Computed values

rev-vdW-DF2 predicts that Pt2SeS3 (P-3m1) has a mixing energy relative to PtS2 and PtSe2 in the P-3m1 structure of 3.499 meV per atom. r2SCAN+SOC predicts that Ta6CN2 (P312) has a ΔEf of -0.94 eV/atom. SG4 gives In2GeTe (I-42d) ((001) biaxial strain, ε = +0.8%) a lowest zone-centre optic mode frequency (negative when imaginary) of 34.61 cm⁻¹. PBEsol predicts that GeNb2SiSb2 (P-4m2) has an incompressibility of 142 GPa. PBEsol gives Ti2MoC2Si (P63mc) a lowest zone-centre optic mode frequency (negative when imaginary) of 87.18 cm⁻¹, a phonon-induced electrical resistivity parallel to the basal plane at 300 K of 24.60 uOhm cm, a phonon-limited electrical resistivity ρc at 300 K of 41.67 uOhm cm, a λe-ph of 0.441 and a 300 K electron mean free path of 7.411 nm. r2SCAN predicts that calcium magnesium selenide (CaMg3Se4) (Cm) (at 1 GPa) has a lowest zone-centre optic mode frequency (negative when imaginary) of 69.97 cm⁻¹, an average electronic part of the relative permittivity of 4.589 and a long-wavelength refractive index n∞ averaged over polarisation directions of 2.142. HSE06 gives Ti3RuCN3 (R3m) (fixed Ti3NbCN3 cell) a N(E) within ~0.2 eV of EF of 0.357 states/eV per atom. r2SCAN+D3(BJ)-ATM gives zirconium tantalum vanadium germanide (Zr3TaV4Ge4) (I4mm) a ΔEf of -0.69 eV/atom. PBEsol predicts that K2Mg2AsP (P4mm) (superlattice with a 1 + 1 repeat) has a ΔEf of -0.67 eV/atom. HSE06 gives LaLuNb2O8 (Cm) a calculated electronic band gap of 4.33 eV. SG4 predicts that intermetallic HfTaIr2 (Pm) has a ΔEf of -0.72 eV/atom. r2SCAN+rVV10 gives tungsten niobium carbide (W2Nb3C5) (P-6m2) a N(E) within ~0.2 eV of EF of 0.517 states/eV per atom. r2SCAN gives magnesium lead sulfide (Mg2PbS3) (P-3m1) ((0001) biaxial strain, ε = +1%) a mean atomic volume of 20.7 Å³/atom. TPSS predicts that HfAu2 (I4/mmm) (on the lattice of TiAu2) has a N(E) within ~0.2 eV of EF of 0.441 states/eV per atom and a mean Fermi speed of 2.941 10⁵ m/s. MACE-MPA-0 (machine-learned potential) predicts that Ga4P3As (R-3m) has a mean atomic volume of 17.3 Å³/atom. r2SCAN predicts that CrSi2 (Fddd) (+2% biaxial strain in the (001) plane) (remark: without LO-TO splitting) has an ω_max(Γ) of 510 cm⁻¹. Measurements on CrSi2 (P6222) find a highest zone-centre phonon of 456 cm⁻¹ (the highest Raman-active mode, at 295 K, by Raman spectroscopy, on a single crystal). rVV10 predicts that strontium yttrium oxide (Sr3Y2O6) (I4/mmm) (fixed Sr3Sc2O6 cell) has a calculated Eg^dir of 3.023 eV. r2SCAN predicts that Sr4CdO5 (I4/mmm) has an average electron effective mass of 0.47 m_e. r2SCAN gives L10 MnPd (P4/mmm) (under uniaxial strain of +1% in the [001] direction) a mean atomic volume of 14.9 Å³/atom. In experiments on unstrained MnPd (P4/mmm), the volume is 14.84 Å³/atom (diffraction). PBEsol gives LaYSbBi (Cm) a mean atomic volume of 31.9 Å³/atom. MS2 gives intermetallic La2AgCu3 (Pmm2) (remark: doubtful: it includes the strain energy of another functional's geometry) a ΔEf of -0.17 eV/atom. PET-OMat-S (machine-learned potential) predicts that Ge3TiO8 (Pmmm) has a mean atomic volume of 10.0 Å³/atom. MACE-MPA-0 (machine-learned potential) gives AlB2-type CrB2 (shear strain of +0.75% between the [1-100] and [11-20] directions) an energy difference ΔE with respect to the unstrained lattice of 0.302 meV per atom and a tangential stress of 1.701 GPa. HSE03 gives AgNi2AlO4 (I-42m) (+2.4% biaxial strain in the (110) plane) a net magnetization of 0.50 Bohr magnetons per atom. SevenNet-0 (machine-learned potential) gives intermetallic NiCuIn4 (P4/mmm) a mean atomic volume of 20.9 Å³/atom. PBEsol gives intermetallic Sc2IrCo (Fm-3m) a N(E) within ~0.2 eV of EF of 0.348 states/eV per atom, a mean Fermi speed of 4.606 10⁵ m/s, a spin polarisation near the Fermi level of 33.87 %, a largest atomic spin magnetic moment of 0.389 μB, a direction-averaged ωp of 3.834 eV and a ρ0λ averaged over transport directions of 19.03 10⁻¹⁶ Ω m². rev-vdW-DF2 gives r-BN (R3m) (under uniaxial strain of +3% in the [11-20] direction) an energy difference ΔE with respect to the unstrained lattice of 19.71 meV per atom and a uniaxial stress (tension positive) of 23.58 GPa. PBEsol predicts that Y2MnV3Al4C2 (Fmmm) (remark: not the ground state) has an incompressibility of 133 GPa. r2SCAN+D4 predicts that Cs4RbAgO2Te (P4/mmm) has an average electron effective mass of 0.53 m_e. SevenNet-0 (machine-learned potential) predicts that Cs5AuO2Se (P4/mmm) has a ΔEf of -1.04 eV/atom. HSE06 gives LaScPt2Zn (I-4m2) (+1.5% biaxial strain in the (001) plane) a N(E) within ~0.2 eV of EF of 0.538 states/eV per atom, an energy difference ΔE with respect to the unstrained lattice of 3.940 meV per atom and a mean in-plane stress σ∥ (positive = tensile) of 1.859 GPa. HSE06 predicts that TiMnAu4 (C2/m) (remark: without LO-TO splitting) has an ω_max(Γ) of 238 cm⁻¹.